Simulation summary

According to derived from a calculation of effective masses (r2SCAN on HSE06's structure, without spin-orbit coupling), Cs3TlF4 (Pm-3m) has a r2SCAN ratio of the larger to the smaller of the average electron and hole effective masses of 1.17. Experiment gives TaScBa2O6 (Fm-3m) a band gap of 4.66 eV (powder, diffuse reflectance). According to GW (G₀W₀@r2SCAN), double perovskite TaScBa₂O₆ (Fm3̄m, cubic) has a computed bandgap of 5.21 eV. According to r²SCAN, BaCeN2 (P63/mmc) has a Tr(κL)/3 of the isotopically pure material at 300 K (BTE, r2SCAN functional) of 2.98 W/m·K and a four-phonon scattering rate of heat-carrying phonons normalized to their total rate at 300 K (Boltzmann equation, r2SCAN functional) of 9 %. According to GGA-PBEsol, NbPdCu4 (F-43m) has a logarithmically averaged phonon energy ħω_log of 16.2 meV, a clean-limit London penetration depth of 64 nm, a superconducting coherence length in the clean limit of 128 nm, a Fermi-surface variation of the superconducting energy gap Δ of 60 % and a λ⟨ω²⟩ of 175 meV². According to r²SCAN, tetragonal Sn₂MgCaSr₂ (P4̄m2, tetragonal) has a net spin moment of 0.00 μB/atom. According to r²SCAN, tetragonal PtPd₂Mg₂Na (P4/mmm, tetragonal) has an intrinsic resistivity at 300 K of 3.2 μΩ-cm. According to r2SCAN+rVV10 with independent particles and HSE06's gap, where absorption reaches 1 per μm, trigonal Ga₃SbTe₂ (P3m1, trigonal) has a photon energy at α = 1 × 10⁴ cm⁻¹ of 0.83 eV. According to r²SCAN, SrMg2Al2 (I4/mmm) has an average volume per atom of 25.8 Å³/atom. According to r²SCAN, monoclinic Pt₃Zn₂O₈ (P2/m, monoclinic) (temperature: 300) has a MFP below which phonons contribute 50% of κ_lat at 300 K (r²SCAN, BTE) of 145.9 nm. According to r²SCAN, orthorhombic Ni₃Zr₂Si₄ (Cmce, orthorhombic) has a net spin moment of 0.00 μB/atom. At the rev-vdW-DF2 level, tetragonal Au₂LiBr₄ (P4̄2m, tetragonal) shows a heat of formation of -0.43 eV/atom. At the GGA-PBEsol level, Pr3Ga5O12 (Ia-3d) shows a pressure derivative of the average refractive index (dn/dP) of -1.38 10⁻³ per GPa, a stress-optical constant C_max of 3.66 per TPa, a highest AO figure of merit for longitudinal acoustic waves of 0.81 10⁻¹⁵ s³/kg and a largest Brillouin scattering figure of merit n⁷p²/ρv of 6.1 10⁻⁹ m² s/kg.